Within r2SCAN, U$_3$H$_2$O$_{10}$ (No. 2) is found to have a computed widest gap near the Fermi level of 2.360 eV and a computed gap between filled and empty levels of 2.360 eV.
Sb on the Ni site in wolframite-type NiWO$_4$ (on 1 of 4 sublattice sites) was studied in HSE06 (remark: not the ground state), where its computed widest gap near the Fermi level equals 1.361 eV, its computed gap between filled and empty levels equals 0.163 eV, its net spin moment of the cell equals 5 μB and its largest spin moment on one atom equals 1.756 μB. Measurements on NiWO4 (P2/c) find an optical gap of 3.0 eV (from a Tauc plot that assumes an indirect gap, at room temperature, by optical absorption, on a platelet of compacted powder).